First-principles data

1. HfWO5 (space group C2), +1.2% biaxial strain in the (100) plane: MACE-MPA-0 (machine-learned potential) V/N 12.9 Å3/atom
2. Ga3AlPAs3 (space group R3m, no. 160): PBE+D4 average electron effective mass 0.07 m_e
3. famatinite-type Cu3SbSe4, +3% equibiaxial strain in (001): r²SCAN V/N 23.1 Å3/atom; vs experimental value: unstrained Cu3SbSe4 (I-42m): volume 22.59 Å³/atom (diffraction)
4. beryllium (space group P63/mmc, no. 194): r2SCAN+rVV10 density of states N(E) averaged over approximately EF ± 0.2 eV 0.055 states/eV per atom, intraband plasma frequency ωp (isotropic average) 5.943 eV, Drude ħω_p (ab-plane component) 6.388 eV, intraband plasma frequency ωp (E ∥ c) 4.934 eV, direction-averaged ρλ 18.82 10⁻¹⁶ Ω m², resistivity–mean free path product in the basal plane 16.68 10⁻¹⁶ Ω m²
5. Ta3W2Ru5 (space group P2/m, no. 10), -1% equibiaxial strain in (001): PBE (remark: doubtful) strain energy 3.916 meV/atom
6. vanadium monoselenide (space group Fm-3m, no. 225): PBEsol (remark: not the ground state) ρ 6.125 g cm⁻³, nearest-neighbor distance averaged over all atoms 2.602 Å, length of lattice vector a 5.203 Å, avg. NN distance at the Se site (6 neighbors) 2.602 Å
7. ordered Ga0.75Al0.25N (space group Cm, no. 8): HSE06@PBE calculated Eg 3.75 eV; vs experimental value: Ga0.75Al0.25N (alloy, P63mc): band gap 3.95 eV (film, 106 nm, 300 K, spectroscopic ellipsometry)
8. gallium(III) arsenide (space group F-43m, no. 216), in the unit cell of GaP: SevenNet-0 (machine-learned potential) G_Hill 23.18 GPa, aggregate Young's modulus Y (VRH) 64.30 GPa, elastic modulus C11 116.9 GPa, elastic modulus C12 83.80 GPa, elastic modulus C44 29.07 GPa, isotropic Poisson ratio (VRH) 0.387; vs experimental value: unstrained GaAs (F-43m): shear modulus 46.6 GPa, Young's modulus 117 GPa, Poisson's ratio 0.24; unstrained GaAs (zinc blende, F-43m): C12 53.8 GPa (300 K), C44 59.4 GPa (300 K); unstrained GaAs (zincblende, F-43m): C11 122.1 GPa
9. vanadium(III) oxybromide, atomically thin sheet, under an in-plane biaxial strain of -0.75%: r²SCAN total magnetic moment per atom 0.67 μB/atom
10. IrCo2 (space group Immm, no. 71): WC (remark: doubtful: it includes the strain energy of another functional's geometry) enthalpy of formation 0.06 eV/atom
11. indium monosulfide (space group Pnnm, no. 58), +2.4% equibiaxial strain in (100): MACE-MPA-0 (machine-learned potential) (remark: doubtful: it relaxed to a cell whose proportions differ from the given one's by over 8%) strain energy 5.835 meV/atom, direction-averaged in-plane stress σip (positive for tension) 1.651 GPa
12. PbSiCSn (space group Pmm2, no. 25), -1% uniaxial deformation along [010]: rev-vdW-DF2 V/N 22.5 Å3/atom
13. Ti3Pd3GeSi2 (space group P-62m): PET-OMat-S (machine-learned potential) compression modulus 155 GPa
14. SnTiSSe3, atomically thin sheet: r²SCAN density of states N(E) averaged over approximately EF ± 0.2 eV 0.181 states/eV per atom
15. Al3NSb2 (space group P3m1, no. 156), -2.4% equibiaxial strain in (0001): r2SCAN+rVV10 (remark: doubtful: it includes the strain energy of another functional's geometry) strain energy 5.228 meV/atom
16. ordered Hf0.25Zr0.75O2 (space group Amm2, no. 38): PET-OMat-S (machine-learned potential) V/N 11.5 Å3/atom
17. WMoS2Te2, atomically thin sheet, under an in-plane biaxial strain of +3%: PET-OMAD-S (machine-learned potential) strain energy 19.90 meV/atom, mean in-plane stress (σxx + σyy)/2 (negative in compression) 3.194 N/m
18. lanthanum lutetium oxide (space group P3m1, no. 156): PBEsol compression modulus 137 GPa
19. LiBiBr4 (space group C2/m): PBE+D3(BJ) V/N 29.7 Å3/atom
20. ordered Mg0.75Zn0.25O (space group Cmmm, no. 65), -3% biaxial (001) strain at constant perpendicular cell length: MACE-MPA-0 (machine-learned potential) strain energy 22.27 meV/atom, direction-averaged in-plane stress σip (positive for tension) -13.00 GPa
21. MoSeTe (space group P63mc, no. 186), pressure: 4 GPa: MS2 directionally averaged hole effective mass (harmonic mean) 0.985 m_e
22. strontium iodide (space group Fm-3m, no. 225): PBE average electron effective mass 0.54 m_e
23. NbMoN2 (space group P-3m1, no. 164), +1% equibiaxial strain in (0001): PBEsol calculated Eg 0.00 eV
24. NiGeSTe (space group R3m, no. 160): PET-OMat-S (machine-learned potential) G_Hill 28.99 GPa, aggregate Young's modulus Y (VRH) 76.14 GPa, elastic modulus C11 109.8 GPa, elastic modulus C12 44.24 GPa, elastic modulus C13 54.80 GPa, elastic modulus C33 86.10 GPa
25. ordered InAs0.5Sb0.5 (space group P-4m2, no. 115), pressure: 4.5 GPa: PBE (remark: without LO-TO splitting) top zone-centre optical mode 214 1/cm
26. CdZn5O6 (space group Cm): AM05 average electron effective mass 0.13 m_e
27. ordered Hg0.5Zn0.5Se (space group P3m1, no. 156): PBE+D3(BJ) (remark: doubtful: it includes the strain energy of another functional's geometry) enthalpy of formation -0.38 eV/atom
28. WSn3STe7 (space group Pm): r2SCAN+rVV10 V/N 30.4 Å3/atom
29. 2H-gallium(III) phosphide, +1.5% equibiaxial strain in (0001): PBEsol directionally averaged hole effective mass (harmonic mean) 0.256 m_e, strain energy 5.506 meV/atom, direction-averaged in-plane stress σip (positive for tension) 2.851 GPa; vs experimental value: unstrained GaP (F-43m): hole mass 0.67 m_e (300 K)
30. yttrium orthoaluminate (space group R32, no. 155), -1.2% uniaxial deformation along [1-100]: PBEsol V/N 11.3 Å3/atom; vs experimental value: unstrained YAlO3 (P63/mmc): volume 12.34 Å³/atom (diffraction)
31. tungsten sulfoselenide, atomically thin sheet, +2.25% uniaxial strain along the shortest lattice vector: Stillinger-Weber (force field) strain energy 5.607 meV/atom, uniaxial stress as force per unit width (positive for tension) 2.662 N/m
32. Li4FeF7 (space group F-43m, no. 216): SevenNet-0 (machine-learned potential) compression modulus 47 GPa